Computed values

Calculations on LaCrCl₂F₄ [#139] with r2SCAN+rVV10 yield an average volume per atom of 23 A^3/atom. Calculations on Mo₄TiSTe₉ [#8] with r2SCAN+rVV10 yield an average volume per atom of 26 A^3/atom. With rVV10, we obtain for NbS₂H [#160] an average volume per atom of 15 A^3/atom. With DFT (PBEsol), we obtain for NbTaGe [#139] an average volume per atom of 17 A^3/atom. With MACE-MPA-0 (machine-learned potential), we obtain for FeCo₂B [#62] ((100) in-plane biaxial strain of -0.5%) an average volume per atom of 10 A^3/atom. With DFT (PBEsol), we obtain for orthorhombic CsPbBr₃ [#62] (uniaxial strain ∥ [010]: -1.6%) an average volume per atom of 37 A^3/atom. In the lab, unstrained CsPbBr3 (Pnma) shows a volume of 39.66 Å³/atom (293 K, diffraction). Calculations on Sc₂SbSe [#166] with r2SCAN meta-GGA yield an average volume per atom of 23 A^3/atom. With vdW-DF2, we obtain for PbMgSe₂ [#59] an average volume per atom of 33 A^3/atom. With DFT (PBEsol), we obtain for SrNb2O6 [P-31m] an average volume per atom of 14 A^3/atom. Experiment gives SrNb2O6 (P21/c) a volume of 13.18 Å³/atom (diffraction). With PET-OMAD-S+D3(BJ) (machine-learned potential), we obtain for C₁₈H₁₀S₄ [#2] (P = 8 GPa) an average volume per atom of 9 A^3/atom. Calculations on HgZn₄S₂Te₃ [#8] ((001) in-plane biaxial strain of -1.5%) with HSE06 hybrid DFT yield an average volume per atom of 26 A^3/atom. Calculations on AlSbSe [#11] with r2SCAN+D3(BJ) yield an average volume per atom of 29 A^3/atom. With rVV10, we obtain for ZrSnSSe3 [Cm] (+0.8% biaxial strain in the (100) plane) an average volume per atom of 26 A^3/atom. With PET-MAD-S 1.6 (machine-learned potential), we obtain for In₇GaP₂As₆ [#25] an average volume per atom of 27 A^3/atom. Calculations on MgCo₂BiO₆ [#146] ((0001) in-plane biaxial strain of -3%) with PET-OMAD-S (machine-learned potential) yield an average volume per atom of 10 A^3/atom. Calculations on Ga2Te5 [I4/m] with AM05 yield an average volume per atom of 31 A^3/atom.